DFT results

r2SCAN+D4 gives an Al₂GaInN₄(010) slab [Cm] (8.1 Å film) a calculated band gap of 1.8 eV. LDA gives a HgCdSTe(11-20) slab [R3m] (6.6 Å film) a calculated band gap of 1.0 eV. PBEsol predicts that a Pb₃Se₂Te(001) slab [Immm] (13.2 Å film) has a calculated band gap of 0.7 eV. PBE+D3(BJ) gives a free-standing 2D crystal of MoSeTe [P6₃mc] (1 layer) a calculated band gap of 1.4 eV. r2SCAN gives a ZnPbS₂(010) slab [Cm] (7.5 Å film) (remark: doubtful: the cells may differ in a second way, such as a distortion that only some of them made, so their differences needn't come from the stated change) a calculated band gap of 2.4 eV. revPBE predicts that elemental silicon (Si) [C2/m] has a calculated band gap of 0.3 eV. Measurements on Si (diamond structure, Fd-3m) find a band gap of 1.1 eV (0 K). HSE06@PBE gives the (110) surface plane of orthorhombic tridymite (silicon(IV) oxide) [C222₁] (4.4 Å film) a calculated band gap of 7.3 eV. Measurements on bulk SiO2 (quartz, P3121) find a band gap of 9.0 eV (approximate). LDA gives a sheet of 2H-SnS2 [P-3m1] (1 layer) a calculated band gap of 1.4 eV. Measurements on SnS2 (P-3m1) find a band gap of 2.27 eV (monolayer). PBE predicts that a β-trisilicon tetranitride(0001) slab (5.8 Å film) has a calculated band gap of 2.5 eV. Experimentally, bulk Si3N4 (amorphous) has a band gap of 5.0 eV (approximate value). PBE gives samarium metal (Sm) [P6₃/mmc] a calculated band gap of 0.0 eV. When Sm (α, R-3m) is measured, the band gap is 0 eV (a metal, no gap). PBE predicts that Zn₂CdMgO₄ [Cm] has a calculated band gap of 0.8 eV. HSE06@PBE gives the (11-20) surface of Ga2CS [R3m] (3.5 Å film) a calculated band gap of 2.3 eV. optB88-vdW gives the (11-20) surface plane of titanium monosulphide (TiS) [P-6m2] (11.4 Å film) a calculated band gap of 0.0 eV. RPBE+D3 gives Ga₃InO₆ [R3] a calculated band gap of 2.0 eV. When (In0.25Ga0.75)2O3 (alloy) is measured, the band gap is 4.55 eV (film). PBE gives a TlAgSe(010) slab [Pnma] (9.4 Å film) a calculated band gap of 1.3 eV. LDA gives AlLa₆As [P4/mmm] a calculated band gap of 0.0 eV. r2SCAN+rVV10 gives Hf₂SnO₆ [C222] a calculated band gap of 4.2 eV. PBE0@PBE gives a sheet of WMoSeTe3 [Pm] (2 layers) a calculated band gap of 2.0 eV. r2SCAN gives a PdTiGe(10-10) slab [P-62m] (18.9 Å film) a calculated band gap of 0.0 eV. r2SCAN+SOC predicts that a free-standing 2D crystal of TiZrTe₂Se₂ has a calculated band gap of 0.0 eV. PBE gives a sheet of WSSe [P-3m1] (2 layers) a calculated band gap of 1.3 eV. In the lab, WSSe (P3m1) shows an optical gap of 1.84 eV (film, 1 layer, photoluminescence band centre). HSE06@PBE gives SnGeS₂Se₂ [Pm] a calculated band gap of 0.9 eV. WC gives an InCa₂(010) slab [Pnma] (5.3 Å film) a calculated band gap of 0.0 eV. LAK predicts that a slab cut parallel to the (0001) plane of lutetium(III) oxide (Lu₂O₃) (about 12 Å thick, with S for the outermost O) has a calculated band gap of 2.9 eV.